Computed values

Ga3BP4 (space group P-4m2) by PBEsol => K0 99 GPa
vanadium(II) selenide (space group P-6m2) by r2SCAN+rVV10 => computed band gap 0.0 eV
HgCd2S3 (space group I-4m2) by r²SCAN => K0 60 GPa
Si3GeS4Se4 (space group P1) by PBEsol+D3(BJ) => computed band gap 2.1 eV
In4P2AsSb (space group I-4) by r²SCAN => hole conductivity effective mass (directional harmonic mean) 0.086 mₑ
Ge3Se4O2 (space group P1), under biaxial strain of -2.4% in the (010) plane by r²SCAN => distance from Ge to its farthest first-shell neighbor 1.788 Å, relative change in the (010) interplanar spacing 1.939 %
NaLiTe (space group P-62m) by PBEsol (remark: without LO-TO splitting) => highest phonon wavenumber at q = 0 (without LO–TO splitting) 344 cm⁻¹
Cd2Hg2SeS3 (space group C2) by r²SCAN => electron band mass 0.06 mₑ
BaSn2Te3 (space group P-3m1) by HSE06 => enthalpy of formation -0.8 eV atom⁻¹
Al3GaO6 (space group Pc), +2% uniaxial strain along [010], other dimensions held by rSCAN => computed direct band gap 5.153 eV; vs lab value: Al3GaO6 (alloy, R-3c): band gap 7.88 eV (film, XPS energy-loss onset)
NaGaS2 (space group P-3m1), at the lattice parameters of NaAlS2 by r²SCAN => computed band gap 2.0 eV
Cd2HgSeTe2 (space group C2) by r²SCAN => hole conductivity effective mass (directional harmonic mean) 0.461 mₑ
Rh2Sn3Pb (space group Fmm2), P = 12 GPa by r²SCAN (remark: without LO-TO splitting) => highest phonon wavenumber at q = 0 (without LO–TO splitting) 260 cm⁻¹
LaPd2Sn (space group R-3m) by r²SCAN => resistivity–mean free path product in the basal plane 10.07 10⁻¹⁶ Ω m², ρλ figure of merit for c-axis transport 17.65 10⁻¹⁶ Ω m²
Cs2AgBiBr6 (space group Fm-3m), at 2 GPa by HSE03 => computed direct band gap 3.051 eV; vs lab value: Cs2AgBiBr6 (Fm-3m): smallest direct gap 2.5 eV (film, optical absorption)
ZrV5Sn2 (space group P-4m2) by r²SCAN => enthalpy of formation -0.1 eV atom⁻¹